Calculated properties

Calculations on La1 Ni2 P2 (I4/mmm, #139) with PBEsol+SOC yield a mean density of states in a window of roughly ±0.4 eV centred on EF of 0.433 states/eV per atom.

Calculations on Rh2 Ta1 (Cmcm, #63) (biaxially strained by -2.4% in the (010) plane) with r²SCAN yield a lowest optical-branch frequency at the BZ center (negative for an imaginary mode) of 92.26 1/cm.

Calculations on Mg2 O3 V1 (C2/m, #12) with r²SCAN (remark: doubtful) yield a harmonic average of the effective mass of holes over crystal directions of 2.652 m_0.

Calculations on Cu1 La1 Sc1 Si2 (I-4m2, #119) with HSE06 yield a mean density of states in a window of roughly ±0.2 eV centred on EF of 0.428 states/eV per atom.

With GGA-PBEsol, we obtain for Ba2 Ca1 Se3 (P-3m1, #164) a heat of formation of -2.03 eV per atom.

With AM05, we obtain for ordered BaGe1.5Si0.5 (P-6m2, #187) a cell volume per atom of 27.2 Å3/atom.

With r²SCAN-L, we obtain for VSe (vanadium(II) selenide) (P6_3/mmc, #194) (+2% axial strain along [0001] at fixed cross-section) (remark: not the ground state) a magnetic moment per atom of 1.46 μB per atom.

Calculations on Ag2 Au3 Cu1 (C2/m, #12) (uniaxially strained by -1.5% along [010]) with HSE12s+SOC yield a cell volume per atom of 16.6 Å3/atom.

With LMBJ, we obtain for Cd1 Li2 Mg1 N2 (R3m, #160) an electron effective mass m* of 0.25 m_0.

Calculations on AlN (aluminium nitride) (uniaxially strained by +1% along [0001]) with r²SCAN (remark: without LO-TO splitting) yield a top zone-centre optical mode of 733 1/cm. Experimentally, AlN (F-43m) has a highest zone-centre phonon of 646 cm⁻¹ (film, infrared spectroscopic ellipsometry).

Calculations on La1 Ni1 Pt1 (Imma, #74) with PET-OMat-S (machine-learned potential) (remark: without LO-TO splitting) yield a top zone-centre optical mode of 212 1/cm.

Calculations on SiO2 (silicon(IV) oxide) (Cc, #9) with HSE06 yield a computed bandgap energy of 7.52 eV. In the lab, SiO2 (amorphous, fused silica) shows a band gap of 8.7 eV.

With TM, we obtain for As2 In6 P3 Sb1 (P-4m2, #115) a heat of formation of -0.12 eV per atom.

With HSE06, we obtain for Ag4 Ba3 S6 Sr1 (Cm, #8) a mean distance between the S site and its first-shell neighbors of 2.807 Å.

With r²SCAN, we obtain for Cd1 Pb1 Se4 Sn2 (C2/m, #12) (biaxially strained by +3% in the (010) plane) a cell volume per atom of 28.1 Å3/atom.

With GGA-PBEsol, we obtain for BaSr2NiS2O2 (P1) a cell volume per atom of 22.1 Å3/atom.

Calculations on Fe2 Mg1 P1 Si1 (I4mm, #107) (in the CdFe2SiP lattice) with r²SCAN+rVV10 yield a mean density of states in a window of roughly ±0.2 eV centred on EF of 0.691 states/eV per atom.

Calculations on GeSi3 (P-4m2) (+1.5% biaxial strain in the (001) plane) with r²SCAN yield an E_strain of 4.814 meV atom⁻¹ and an average in-plane normal stress (+ tensile, − compressive) of 2.514 GPa.

Calculations on fluorite-type cobalt disilicide (Fm-3m, #225) (biaxially strained by +1% in the (110) plane) with SCAN+rVV10 yield a computed bandgap energy of 0.00 eV.

With GGA-PBEsol, we obtain for Mg3 Sn1 Te4 (R-3m, #166) a cell volume per atom of 27.2 Å3/atom.

With SevenNet-0 (machine-learned potential), we obtain for Hg1 La2 Pt2 (Immm, #71) (remark: doubtful: it relaxed to a cell whose proportions differ from the given one's by over 8%) a cell volume per atom of 24.7 Å3/atom.

Calculations on SrAl2O4 (strontium monoaluminate) (Fd-3m, #227) with r²SCAN+rVV10 yield a heat of formation of -3.06 eV per atom. Experimentally, SrAl2O4 (SOL-A) has a formation enthalpy of -559.4 kcal/mol, or -3.465 eV/atom (298 K).

With PET-OMAD-S (machine-learned potential), we obtain for alpha-MgH2 (P42/mnm) (at 1.5 GPa) (remark: without LO-TO splitting) a top zone-centre optical mode of 1532 1/cm.

Calculations on Ba2ZrTiO6 (Fm-3m) with PBE0 yield a computed bandgap energy of 4.64 eV. As measured, Ba2ZrTiO6 (alloy, Pm-3m) has a band gap of 3.3 eV (diffuse reflectance).